Mg2Ti2CO3 (R-3m); r2SCAN; cell volume per atom 9.7 Å³/atom
BaSrTi2O6 (Cm); r2SCAN; cell volume per atom 12.5 Å³/atom
MgZn(OH)4 (P-3m1); HSE06+D3; cell volume per atom 7.8 Å³/atom
CsPt4Ge3 (P4/mmm); r²SCAN+rVV10; cell volume per atom 21.4 Å³/atom
KNbMoO6 (Cm); r2SCAN; cell volume per atom 15.5 Å³/atom
SrPb2As2 (R-3m); r²SCAN+rVV10; cell volume per atom 30.0 Å³/atom
Be2ZrF8 (I-4); r2SCAN; cell volume per atom 10.3 Å³/atom
CsHfO(AsO4) (Pna21); r2SCAN; cell volume per atom 17.1 Å³/atom
SrAu2Bi2 (P21/m); PBE; cell volume per atom 28.9 Å³/atom
Nb5Se4 (I4/m); r2SCAN; cell volume per atom 18.9 Å³/atom
TiO(SO4) (Cmcm); r²SCAN+D3; cell volume per atom 13.8 Å³/atom [measured: TiO(SO4) (Pnma): volume = 12.95 Å³/atom (298 K, diffraction)]
Hg5Al (P63/mmc); r2SCAN; cell volume per atom 24.6 Å³/atom